Simulation summary

When orthorhombic Sr8Cu3In4N5 in Immm, #71 is calculated with r2SCAN meta-GGA, the bulk elastic modulus is 54 GPa.

When orthorhombic TiCuSi in Pnma, #62 is calculated with r2SCAN meta-GGA, the density ρ is 5.68 g/cm3, the decomposition energy (negative if stable) is -39 meV/atom, the cohesive energy is 4.99 eV per atom and the DOS(E_F) is 0.56 per eV per atom.

We ran HSE06 hybrid DFT on stannite Cu2ZnGeSe4 in I-42m, #121 and found that its theoretical band gap is 0.81 eV. Experimentally, Cu2ZnGeSe4 (phase not stated) has a band gap of 1.63 eV (direct).

When ZnTiNb2O8 in P2 is calculated with r²SCAN+rVV10, the density ρ is 5.40 g/cm3, the decomposition energy (negative if stable) is 20 meV/atom and the cohesive energy is 6.43 eV per atom.

We ran r²SCAN+rVV10 on monoclinic LaGaTe2 in P2_1/m, #11 and found that its enthalpy of formation is -1.26 eV per atom.

When As2O5 in P212121 is calculated with diffusion Monte Carlo on cohesion (with LDA's fixed nodes, against r²SCAN), the ΔE_coh (DMC − DFT) is 0.05 eV per atom.

When monoclinic WAl4 in Cm, #8 (compare: mixture) is calculated with RPBE, the GGA-RPBE energy gap is 0.00 eV.

We ran the RPA on formation and cohesion (on r²SCAN's orbitals) on orthorhombic RaSbO2Cl in Cmcm, #63 and found that its RPA cohesive energy is 4.33 eV per atom and its RPA energy of formation ΔE_f is -2.289 eV per atom.

When monoclinic CaFeF5 in P2_1/c, #14 is calculated with r²SCAN+U, the volume is 14.2 Å³ per atom. In the lab, it shows a volume of 14.11 Å³/atom (diffraction).

When Ag2CdGeTe2Se2 in C2 is calculated with HSE06 hybrid DFT, the theoretical E_g (direct) is 0.97 eV.

We ran AFQMC on cohesion (against r²SCAN) on rhombohedral MgPtO3 in R-3, #148 and found that its ΔE_coh (AFQMC − DFT) is -0.06 eV per atom.

We ran r²SCAN+rVV10 on tetragonal CaSn4Te5 in I4/mmm, #139 and found that its net magnetization is 0.00 μB per atom.

When rhombohedral Rb2MnSn3O8 in R3m, #160 is calculated with HSE06 hybrid DFT, the enthalpy of formation is -1.70 eV per atom.

When Y2MnS4 in Cmc21 is calculated with r2SCAN meta-GGA, the density ρ is 3.97 g/cm3, the decomposition energy (negative if stable) is 37 meV/atom and the cohesive energy is 5.33 eV per atom. In experiments on it, the density is 3.94 g/cm³ (MnY2S4 type).

We ran r²SCAN+rVV10 on orthorhombic SrPbMnS4 in Fdd2, #43 and found that its theoretical band gap is 1.06 eV.

When cubic LiBe4Al in F-43m, #216 is calculated with r2SCAN meta-GGA, the volume is 9.9 Å³ per atom.

We ran r²SCAN+rVV10 on antiperovskite Sr3SbN and found that its enthalpy of formation is -1.17 eV per atom.

We ran AFQMC on cohesion (with the RPA's size correction) on CaAg2Te2 in P-3m1 and found that its AFQMC cohesive energy is 3.212 eV per atom and its relative correlation contribution to the cohesive energy is 42 %.

We ran HSE06 hybrid DFT on BaInAlTe4 in I222 and found that its theoretical E_g (direct) is 2.14 eV and its theoretical band gap with SOC is 1.60 eV.

We ran r2SCAN meta-GGA on cubic Cs2NaAlF6 in Fm-3m, #225 and found that its enthalpy of formation is -3.42 eV per atom.

When tetragonal TlGaTe2 in I4/mcm, #140 is calculated with r²SCAN+rVV10, the volume is 30.8 Å³ per atom. As measured, it has a volume of 30.48 Å³/atom (diffraction).

We ran r2SCAN meta-GGA on Fe6Ga in R-3m and found that its shear modulus G is 71 GPa and its modulus of elasticity is 186 GPa.

When tetragonal CuAuSn in I4/mmm, #139 is calculated with r2SCAN meta-GGA, the shear modulus G is 34 GPa and the modulus of elasticity is 93 GPa.

We ran derived from r²SCAN and from the RPA on the volume (on r²SCAN's orbitals) on LiAs in P21/c and found that its decrease in size with the random phase approximation is 1.1 %.

When spinel CuCr2S4 (transition: Curie) is calculated with r²SCAN linear response, the T_C^MFA (linear response) is 446 K, the Weiss constant θ from linear-response J_ij is 446 K and the magnon bandwidth from linear-response theory is 122 meV. As measured, CuCr2S4 (Fd-3m) has a Curie-Weiss temperature of 390 K (spinel).

When tetragonal Al2CS in I-42d, #122 (compare: mixture) is calculated with PBEsol against the same mixture relaxed again, the ΔE vs. competing-phase mixture (PBEsol) is -22 meV/atom.

When tetragonal Mn2RhPb in I-4m2, #119 is calculated with r2SCAN meta-GGA, the bulk elastic modulus is 110 GPa.

We ran r2SCAN meta-GGA on orthorhombic Pr3OsSi in Fmmm, #69 (remark: 4f moments left out; the magnetic order is undecided) and found that its net magnetization is 0.12 μB per atom.

When monoclinic SrCu2Cd2 in C2/m, #12 is calculated with r2SCAN meta-GGA, the volume is 21.9 Å³ per atom.

We ran r2SCAN meta-GGA on rhombohedral FeCo6 in R-3, #148 and found that its bulk elastic modulus is 209 GPa.

We ran derived from the RPA on formation and cohesion (on r²SCAN's orbitals) on tetragonal K2MgH4 in I4/mmm, #139 and found that its ΔE_f per H atom (RPA) is -0.627 eV.

When tetragonal Hf3GeO8 in I-42m, #121 is calculated with r²SCAN+rVV10, the bulk elastic modulus is 235 GPa.